Computed values

Crystal & Symmetry & System & Functional & Result & experiment \\
\hline
TiTaPdAl$_3$ & Amm2, no. 38 & - & HSE06 & lowest optical phonon at the zone centre (negative if imaginary) 92.50 cm⁻¹ & - \\
Zr3MnO & Pm-3m & - & r²SCAN & formation energy -1.16 eV/atom & - \\
zinc blende ZnSe & - & +0.75% strain applied along the [110] axis & CHGNet 0.3.0 (machine-learned potential) & volume 23.7 Å³/atom & unstrained ZnSe (F-43m): volume 22.76 Å³/atom (diffraction) \\
Cd$_6$S$_2$SeTe$_3$ & P3m1, no. 156 & - & r²SCAN & lowest optical phonon at the zone centre (negative if imaginary) 19.09 cm⁻¹; mean lattice thermal conductivity at 300 K 3.347 W/(m K); lattice thermal conductivity across the c axis at 300 K 3.529 W/(m K); mean lattice thermal conductivity at 300 K with a single isotope of each element 3.385 W/(m K) & - \\